First-principles data

(101)-oriented orthorhombic intermetallic Ca2Pb surface [Pnma] | r2SCAN | surface energy: 0.72 J/m²
CaF2-type CoSi2 | r2SCAN | volume: 12.5 Å³ per atom [measured: volume = 12.87 Å³/atom (diffraction)]